Simulation summary

Q: What does GGA-PBEsol give for In₄Pt₃IrSr₂ (P4̄m2, #115)?
A: The lowest optical-branch frequency at the BZ center (negative for an imaginary mode) is 23.33 cm^-1.

Q: What does r²SCAN give for W₂ZrHfC₄ (P2/m, #10)?
A: The mean atomic volume is 11.4 Å3/atom.

Q: What does GGA-PBEsol give for CuNiCr₂ (P4/mmm, #123)?
A: The calculated E_gap is 0.00 eV.

Q: What does GGA-PBEsol give for Mn2Ni2PdCu (I4/mmm) (I4/mmm order with 56% unlike pairs)?
A: The mean atomic volume is 12.3 Å3/atom.

Q: What does GGA-PBEsol give for SnNiCr (F4̄3m, #216) (remark: not the ground state; without LO-TO splitting)?
A: The maximum zone-center phonon frequency (no LO-TO splitting) is 235 cm^-1.

Task: estimate the PET-OMAD-S (machine-learned potential) result for Cu3Au-type Pt₃Ti.
Answer: mean atomic volume 14.8 Å3/atom
When it is measured, the volume is 14.80 Å³/atom (diffraction).

Q: What does DFT-LDA give for Sc2MoS (R-3m)?
A: The mean atomic volume is 17.3 Å3/atom.

Task: estimate the MS2 result for ZnMgS₂ (Pmc2₁, #26) (-3.6% strain applied along the [010] axis).
Answer: m_e* 0.24 m_0

Q: What does r²SCAN give for Fe₁₇Y₂ (R3̄m, #166)?
A: The near-Fermi-level density of states (DOS, window half-width ≈ 0.4 eV) is 0.588 states/eV per atom, the spin polarization around the Fermi energy is -41.32 % and the max. atomic spin moment m_s is 2.706 Bohr magnetons.
As measured, Fe17Y2 (R-3m) has an ordered moment of 2.23 μB (for Fe, 10 K, neutron powder diffraction).

Task: estimate the GGA-PBEsol result for GaPt₆Mg (P4/mmm, #123).
Answer: B_0 230 GPa

Q: What does HSE give for CuPN2 (I-42d) (+1.6% biaxial strain in the (100) plane)?
A: The mean atomic volume is 9.7 Å3/atom.

Q: What does B1WC give for PtCoBr₆ (C2/m, #12) (antiferromagnetic order between adjacent (001) planes)?
A: The calculated E_gap is 2.39 eV.